{"formula": "WAl", "sg": "P4/mmm", "xc": "HSEsol", "remark": "without LO-TO splitting", "highest-frequency Γ mode without LO–TO splitting [cm⁻¹]": 348}
{"formula": "cubic LuH2", "case": "+4.5% shear strain between [001] and [110]", "xc": "HSE06", "remark": "without LO-TO splitting", "highest-frequency Γ mode without LO–TO splitting [cm⁻¹]": 1235, "expt.": "unstrained LuH2 (Fm-3m): highest zone-centre phonon = 1200 cm⁻¹ (powder, Raman spectroscopy)"}
{"formula": "NaGeCl3", "sg": "R3c", "xc": "r2SCAN", "remark": "without LO-TO splitting", "highest-frequency Γ mode without LO–TO splitting [cm⁻¹]": 310}
{"formula": "Mg4ZrAg", "sg": "P4/mmm", "xc": "HSE06", "remark": "without LO-TO splitting", "highest-frequency Γ mode without LO–TO splitting [cm⁻¹]": 254}
{"formula": "TiCuZnGe", "sg": "Pmmm", "xc": "HSE06", "remark": "without LO-TO splitting", "highest-frequency Γ mode without LO–TO splitting [cm⁻¹]": 304}
{"formula": "BaMg2Sb2", "sg": "C2/c", "xc": "r2SCAN", "remark": "without LO-TO splitting", "highest-frequency Γ mode without LO–TO splitting [cm⁻¹]": 289}
{"formula": "zinc-blende HgSe", "sg": "F-43m", "case": "-1% biaxial strain in the (110) plane", "xc": "PET-OMat-S (machine-learned potential)", "remark": "without LO-TO splitting", "highest-frequency Γ mode without LO–TO splitting [cm⁻¹]": 119, "expt.": "unstrained HgSe (F-43m): highest zone-centre phonon = 133 cm⁻¹ (90 K, Raman scattering)"}
{"formula": "ordered Hg0.5Cd0.5Se", "sg": "Cm", "case": "at 4 GPa", "xc": "PET-OMat-S+D3(BJ) (machine-learned potential)", "remark": "without LO-TO splitting", "highest-frequency Γ mode without LO–TO splitting [cm⁻¹]": 211}
{"formula": "Ni2B", "sg": "I4/mcm", "case": "at 6 GPa", "xc": "LDA", "remark": "without LO-TO splitting", "highest-frequency Γ mode without LO–TO splitting [cm⁻¹]": 529}
{"formula": "1T-HfTe2", "sg": "P-3m1", "case": "at 1.5 GPa", "xc": "r²SCAN+D3(BJ)", "remark": "without LO-TO splitting", "highest-frequency Γ mode without LO–TO splitting [cm⁻¹]": 188}
{"formula": "NaMg2AlS4", "sg": "I-42m", "xc": "PBEsol", "remark": "without LO-TO splitting", "highest-frequency Γ mode without LO–TO splitting [cm⁻¹]": 439}
{"formula": "Sc2HfIr2", "sg": "P-3m1", "xc": "LDA", "remark": "without LO-TO splitting", "highest-frequency Γ mode without LO–TO splitting [cm⁻¹]": 265}
{"formula": "FeGa2Te4", "sg": "P-42m", "xc": "r2SCAN", "remark": "not the ground state; without LO-TO splitting", "highest-frequency Γ mode without LO–TO splitting [cm⁻¹]": 227}
{"formula": "Ni2Ge", "sg": "P63/mmc", "case": "-1% biaxial strain in the (0001) plane", "xc": "PET-OMat-S (machine-learned potential)", "remark": "without LO-TO splitting", "highest-frequency Γ mode without LO–TO splitting [cm⁻¹]": 308}
{"formula": "MnCo2Ge", "sg": "Fm-3m", "case": "at 2.5 GPa", "xc": "HISS", "remark": "doubtful; without LO-TO splitting", "highest-frequency Γ mode without LO–TO splitting [cm⁻¹]": 261}
{"formula": "AlZrZn2", "sg": "Amm2", "xc": "PET-OMAD-S (machine-learned potential)", "remark": "without LO-TO splitting", "highest-frequency Γ mode without LO–TO splitting [cm⁻¹]": 262}
{"formula": "Ga3SbN3As", "sg": "P3m1", "case": "on the lattice of Ga3AlN3As", "xc": "MACE-MPA-0 (machine-learned potential)", "remark": "without LO-TO splitting", "highest-frequency Γ mode without LO–TO splitting [cm⁻¹]": 726}
{"formula": "Ti3MnFe2", "sg": "P4/mmm", "case": "at 8 GPa", "xc": "r2SCAN", "remark": "without LO-TO splitting", "highest-frequency Γ mode without LO–TO splitting [cm⁻¹]": 393}
{"formula": "ordered CdSe0.2Te0.8", "sg": "R3m", "xc": "Stillinger-Weber (force field)", "remark": "without LO-TO splitting", "highest-frequency Γ mode without LO–TO splitting [cm⁻¹]": 234}
{"formula": "Sn2Ge3C", "sg": "P3m1", "case": "-1.2% biaxial strain in the (10-10) plane", "xc": "PBEsol", "remark": "without LO-TO splitting", "highest-frequency Γ mode without LO–TO splitting [cm⁻¹]": 597}
{"formula": "V2Co", "sg": "I4/mcm", "xc": "BEEF-vdW", "remark": "without LO-TO splitting", "highest-frequency Γ mode without LO–TO splitting [cm⁻¹]": 379}
{"formula": "MgBeSe2", "sg": "Cm", "xc": "PBEsol", "remark": "without LO-TO splitting", "highest-frequency Γ mode without LO–TO splitting [cm⁻¹]": 507}
{"formula": "W4Nb7Mo", "sg": "I4/mmm", "xc": "r2SCAN", "remark": "without LO-TO splitting", "highest-frequency Γ mode without LO–TO splitting [cm⁻¹]": 246}
{"formula": "Rb2PdF3Cl", "sg": "Amm2", "case": "+6.75% shear strain between [001] and [010]", "xc": "HSE06", "remark": "without LO-TO splitting", "highest-frequency Γ mode without LO–TO splitting [cm⁻¹]": 510}
{"formula": "PdSn2", "sg": "Fm-3m", "case": "+1.5% uniaxial strain along [001]", "xc": "r2SCAN", "remark": "without LO-TO splitting", "highest-frequency Γ mode without LO–TO splitting [cm⁻¹]": 139}
{"formula": "ordered PbS0.25Se0.5Te0.25", "sg": "R3m", "case": "-1.5% biaxial strain in the (11-20) plane", "xc": "r2SCAN", "remark": "without LO-TO splitting", "highest-frequency Γ mode without LO–TO splitting [cm⁻¹]": 203}
{"formula": "ordered CdSiP1.5Sb0.5", "sg": "C2", "case": "on the lattice of Cd2Si2P3As", "xc": "PBEsol", "remark": "without LO-TO splitting", "highest-frequency Γ mode without LO–TO splitting [cm⁻¹]": 503}
{"formula": "rocksalt PbSe", "case": "+4.5% shear strain between [110] and [001]", "xc": "LDA", "remark": "without LO-TO splitting", "highest-frequency Γ mode without LO–TO splitting [cm⁻¹]": 71, "expt.": "unstrained PbSe (NaCl type, Fm-3m): zone-centre TO phonon = 44 cm⁻¹ (77 K)"}
{"formula": "BiGaSeO6", "sg": "P312", "xc": "PET-OMat-S (machine-learned potential)", "remark": "without LO-TO splitting", "highest-frequency Γ mode without LO–TO splitting [cm⁻¹]": 647}
{"formula": "ordered SnSi1.5Ge0.5C2", "sg": "P3m1", "case": "+1% uniaxial strain along [11-20], other dimensions held", "xc": "r2SCAN", "remark": "without LO-TO splitting", "highest-frequency Γ mode without LO–TO splitting [cm⁻¹]": 813}
{"formula": "NiAs-type TiSe", "sg": "P63/mmc", "xc": "HISS", "remark": "doubtful: the run may have ended in a false, metastable or unconverged electronic or spin state; without LO-TO splitting", "highest-frequency Γ mode without LO–TO splitting [cm⁻¹]": 292}
{"formula": "davemaoite (CaSiO3)", "sg": "Pm-3m", "xc": "MACE-MPA-0+D3(BJ) (machine-learned potential)", "remark": "without LO-TO splitting", "highest-frequency Γ mode without LO–TO splitting [cm⁻¹]": 737}